First-principles data

PET-OMAD-S (machine-learned potential) gives LaIn$_3$ (Pm$\bar{3}$m) (+4.5% uniaxial strain along [110], other dimensions held) an energy relative to the unstrained cell of 12.71 meV/atom and a uniaxial stress, positive in tension of 3.225 GPa.

PBEsol gives CaMg$_2$Bi$_2$ (P$\bar{3}$m1) (at 4 GPa) a hole mass (harmonic mean over directions) of 0.136 m_e, a shear modulus (Hill average) of 28.50 GPa, a Young's modulus (Hill average) of 72.81 GPa, an elastic constant C11 of 93.69 GPa and an elastic constant C12 of 40.26 GPa. Measurements on CaMg2Bi2 (P-3m1) at ambient pressure find a hole mass of 0.46 m_e (single crystal, density-of-states mass from room-temperature Seebeck and Hall data).